Simulation summary

formula, symmetry, system, theory, remark, result, measured
w-boron arsenide, -, -, LDA, -, compression modulus 149 GPa, "BAs (zinc blende, F-43m): bulk modulus = 148 GPa"
Al4AsPSb2, Pm, at 4.5 GPa, PBE, without LO-TO splitting, top zone-centre optical mode 427 cm⁻¹, -
tetragonal Cd₂SSe, "P-4m2, No. 115", +3.6% shear deformation between [100] and [001], GW (G0W0 from PBE), -, calculated lowest direct bandgap 1.514 eV, -
monoclinic TaNO, "C2/m, No. 12", +2.25% shear deformation between [001] and [010], PBE, -, average nearest-neighbor distance 1.956 Å; minimum first-shell distance around N 1.921 Å; longest N–neighbour distance in the first coordination sphere 2.225 Å, -
trigonal Sc₃BN₄, "P3m1, No. 156", -, PET-OMat-S (machine-learned potential), -, E_f -1.17 eV per atom, -
tetragonal intermetallic Dy₃Mn₆Al₂, "I-42m, No. 121", -, PBE, -, E_f -0.07 eV per atom, -
tetragonal potassium lanthanum titanium oxide KLaTi₂O₆, "P4/mmm, No. 123", starting from the Amm2 structure, PBEsol, -, E_f -3.19 eV per atom, -
Pb2SnSSe2, Immm, +1.5% uniaxial strain along [100], PBEsol, -, average volume per atom 27.0 Å3/atom, -